DFT-r2SCAN gives CdMg3TeS3 in No. 160 (-0.5% uniaxial strain along [11-20]) a lowest optical phonon frequency at Γ (imaginary shown as negative) of 64.52 cm-1, a mean electronic dielectric constant ε∞ of 4.548 and a directionally averaged long-wavelength refractive index of 2.133.

DFT-r2SCAN predicts that ordered In0.5Al0.5S in No. 15 has an E_form of -0.98 eV per atom.

Experimentally, unstrained Ta (Im-3m) has a plasma energy of 6.2 eV. LAK gives Ta in Im-3m (+1% uniaxial strain along [001]) a density of states within about 0.2 eV of the Fermi energy of 1.271 states/eV per atom, a ⟨vF⟩ of 5.794 10⁵ m/s, a direction-averaged Drude plasma frequency of 8.037 eV, an ωp (basal plane) of 8.094 eV, a bare c-axis plasma frequency ωp,c of 7.924 eV and a direction-averaged resistivity scaling figure of merit (ρ0λ) of 4.858 10⁻¹⁶ Ω m².

PET-OMAD-S (machine-learned potential) predicts that TiSi3C4 in No. 38 (remark: without LO-TO splitting) has an ω_max(Γ) of 802 cm-1.

SevenNet-0 (machine-learned potential) gives Hf3C2O in No. 164 a c44 of 99.28 GPa, a ν (Hill average) of 0.304, a longitudinal wave velocity of the polycrystalline aggregate of 5.341 km/s, a transverse wave speed cT in a polycrystalline solid of 2.832 km/s and a Debye temperature from elastic constants of 408.6 K.

mBJ+SOC predicts that PbBeN2 in No. 122 has a CBM effective mass of 0.21 mₑ.

DFT (LDA) predicts that Y3As2Bi in P-3m1 (-0.8% biaxial strain in the (0001) plane) has a density of states within about 0.2 eV of the Fermi energy of 0.218 states/eV per atom.

DFT-PBEsol predicts that Sc2Bi2SrO7 in No. 155 (remark: doubtful: two programs disagree under PBEsol) has a hole conductivity effective mass (directional harmonic mean) of 6.432 mₑ.

HSE03 gives InCu4Ca in No. 216 (+0.75% uniaxial strain along [001]) a density of states within about 0.2 eV of the Fermi energy of 0.413 states/eV per atom, a strain energy per atom of 0.243 meV per atom and a σ (uniaxial, tension positive) of 0.626 GPa.

DFT-r2SCAN predicts that Zn3LiTlO4 in No. 8 (on the lattice of TlLiCd3O4) (remark: doubtful: a control may not isolate what it is meant to, or may not be quite as described) has a theoretical minimum direct band gap of 2.303 eV.

PET-OMat-S (machine-learned potential) gives Rb2SBr6 in No. 225 a lowest optical phonon frequency at Γ (imaginary shown as negative) of 16.27 cm-1.

Experiment gives unstrained CaSnO3 (Pm-3m) a volume of 10.97 Å³/atom (diffraction). DFT-PBEsol gives calcium tin oxide (CaSnO3) in No. 63 (+2% uniaxial strain along [100]) a V/N of 12.3 Å³ per atom.